Computed values

compound; space group; system; method; remark; V/N [A^3/atom]; lab value
Nb3Ru4Ti; I4/mmm; -; DFT-HSE06; -; 15.2; -
PbPt₁₀Ge; #47; -; DFT-HSE06; -; 15.7; -
Ni₂Sc; #227; under an applied pressure of 2.5 GPa; AM05; -; 12.9; Ni2Sc (Fd-3m) at ambient pressure: volume = 13.72 Å³/atom (diffraction)
C14H4S12; P-1; at 2 GPa; r²SCAN+D3(BJ)-ATM; -; 13.7; C14H4S12 (P-1) at ambient pressure: volume = 15.67 Å³/atom (292 K, diffraction)
CdSiN₂; #122; ε_biax = -2.4% in the (001) plane; DFT-HSE06; -; 11.6; -
Rh6AgCu; C2/m; -; DFT-PBEsol; -; 13.6; -
Cs2NaFeBr6; Fm-3m; -; DFT-PBEsol; not the ground state; 31.7; -
Sb₄Ta₂O₁₁; #2; -; DFT-r2SCAN; -; 14.7; -